[r2SCAN] PdCuAgO2 (P2): volume = 12.8 Å³/atom
[r2SCAN+rVV10] GaAuBaSe3 (P4cc): volume = 26.6 Å³/atom
[r2SCAN] CoYC (P4/mmm): volume = 15.3 Å³/atom
[r2SCAN] CrMnN2 (P4/mmm): volume = 9.1 Å³/atom
[r2SCAN] Sn2PtLi (R-3m), no spin: volume = 21.9 Å³/atom
[r2SCAN] HfGe (Pnma), no spin: volume = 18.1 Å³/atom
[r2SCAN] Cr5Ge (P4/nmm), no spin: volume = 11.7 Å³/atom
[r2SCAN+U+rVV10] LaFeSnO5 (P-1): volume = 13.6 Å³/atom
[r2SCAN] Ga3Cu5Cr2 (P21/m): volume = 12.8 Å³/atom
[r2SCAN+rVV10] HgLi2SiTe4 (I-42m): volume = 29.9 Å³/atom
[r2SCAN] MgAlGeN3 (P21): volume = 11.3 Å³/atom
[r2SCAN] LiTi2WN5 (Cm), no spin: volume = 10.5 Å³/atom
[r2SCAN] Ga7Ge2 (P2/m): volume = 20.3 Å³/atom
[r2SCAN+U] Co5AsO8 (R-3m): volume = 10.4 Å³/atom
[r2SCAN] FeCoPd3Ge3 (P-31m): volume = 14.1 Å³/atom
[r2SCAN] PbHfF6 (Cmme): volume = 14.0 Å³/atom
[r2SCAN] HfPtTeSe6 (P3m1): volume = 26.1 Å³/atom
[r2SCAN+rVV10] GeSeS (I212121): volume = 25.2 Å³/atom
[r2SCAN] layered perovskite MoSr2O4 (I4/mmm): volume = 14.2 Å³/atom
[r2SCAN] ZnVZr (P4/nmm): volume = 16.8 Å³/atom
[r2SCAN+rVV10] Bi2Cu4O (Amm2): volume = 16.6 Å³/atom
[r2SCANh] CaC2 (P2): volume = 16.2 Å³/atom; vs experiment: CaC2 (P-1): volume 16.32 Å³/atom (diffraction)
[r2SCAN] SrFe4Si2P2 (P4/nmm): volume = 14.2 Å³/atom
[r2SCAN] In (R-3m), no spin: volume = 27.1 Å³/atom; vs experiment: In (I4/mmm): volume 25.49 Å³/atom (diffraction)